Computed values

formula	space group	theory	remark	atomic volume [Å3/atom]	experimental value
Fe₂Co₃	R3̄m	PBEsol	not the ground state	10.5	-
U₂Pt₂In	P4/mbm	PBEsol	not the ground state	21.1	-
Ba₂Bi	I4/mmm	PBEsol	-	43.3	-
Ba₃SrAu₄Sn₄	C2/m	PET-MAD-S 1.6 (machine-learned potential)	-	31.0	-
niobium dioxide (NbO₂)	Cmcm	r2SCAN	-	13.6	NbO2 (I41/a): volume = 11.72 Å³/atom (diffraction)
BaSrTi2Sn4O12	I4mm	r2SCAN	-	13.1	-
awaruite (Ni₃Fe)	-	EAM (force field)	-	11.1	volume = 11.14 Å³/atom (diffraction)
Sc₃Ni₂Ga	P4/mmm	MACE-MPA-0 (machine-learned potential)	-	16.9	-
NdRu₂Ge₂	I4/mmm	MACE-MPA-0 (machine-learned potential)	-	18.9	-
SrCa₂Zn₃	P4/mmm	r2SCAN	-	25.9	-
Mg₂La₃Pt₂AuIn	Amm2	r2SCAN	-	24.1	-
Zr₄CoGa	P4/mcc	PBEsol	-	18.8	-
TiNbRu₃Al	Amm2	r2SCAN	-	14.6	-
Ni₅PdGe₃	Amm2	PBEsol	-	12.1	-
AuZn₄Ga	P4/mmm	r2SCAN	-	15.5	-
NaBeSb	P6₃/mmc	r2SCAN	-	23.1	volume = 23.10 Å³/atom (diffraction)